Computed values

## Ga2Al3P4As (Imm2), at 2 GPa
GW (G₀W₀@r2SCAN) results
calculated minimum vertical band gap: 2.331 eV

## gray selenium, ε_[1-100] = +1.5%, uniaxial
HSE06+D3 results
calculated minimum vertical band gap: 2.419 eV
lab value: unstrained Se (P3221): smallest direct gap 1.95 eV (at an unstated temperature)

## Al<sub>2</sub>InSb<sub>3</sub> (#119)
DFT-r2SCAN results
calculated minimum vertical band gap: 1.230 eV

## tetragonal rutile stannic oxide, ε_[001] = -1%, uniaxial
DD-RSH-CAM results
calculated minimum vertical band gap: 4.082 eV
lab value: SnO2 (P42/mnm): band gap 3.6 eV (n-type)

## Al<sub>2</sub>GaBN<sub>4</sub> (#121), under 6 GPa pressure
LC-ωPBE results
calculated minimum vertical band gap: 9.526 eV

## K<sub>5</sub>PS (#123)
GW (G₀W₀@r2SCAN) results
calculated minimum vertical band gap: 1.686 eV

## Au2Al2Se3Te (C2)
OFR2 results
calculated minimum vertical band gap: 1.258 eV

## fluorite-type strontium chloride (#225), ε_[110] = -1.6%, uniaxial
GW (G₀W₀@r2SCAN) results
calculated minimum vertical band gap: 8.235 eV
lab value: unstrained SrCl2 (Fm-3m): band gap 7.5 eV

## ordered Cs<sub>0.5</sub>Na<sub>0.5</sub>InBr<sub>2</sub> (#10)
DFT-PBEsol results
calculated minimum vertical band gap: 1.885 eV

## ordered Mg<sub>0.25</sub>Cd<sub>0.5</sub>Zn<sub>0.25</sub>Se (#160)
SCAN+rVV10 results
calculated minimum vertical band gap: 1.281 eV

## AgCd2GaTe4 (Pmn21)
r2SCAN+D4 results
calculated minimum vertical band gap: 1.059 eV

## magnesium orthotitanate (Mg<sub>2</sub>TiO<sub>4</sub>) (#164)
DD-r2SCANH results
calculated minimum vertical band gap: 7.631 eV

## ordered Cd<sub>0.5</sub>Hg<sub>0.5</sub>S<sub>0.5</sub>Se<sub>0.5</sub> (#156)
DFT-HSE06 results
calculated minimum vertical band gap: 0.502 eV
m<sub>h</sub>* (harmonic average over directions): 0.191 m_0

## ordered GaP<sub>0.4</sub>As<sub>0.6</sub> (#44)
DFT-PBEsol results
calculated minimum vertical band gap: 0.918 eV
lab value: GaP0.4As0.6 (alloy, F-43m): band gap 1.91 eV (300 K)

## β-PbO (Pbcm), -0.5% biaxial strain in the (100) plane
HSE12 results
calculated minimum vertical band gap: 3.559 eV
lab value: unstrained PbO (P4/nmm): smallest direct gap 2.84 eV (300 K, optical absorption)

## Tl<sub>2</sub>YLaS<sub>4</sub> (#10)
DFT (LDA) results
calculated minimum vertical band gap: 1.797 eV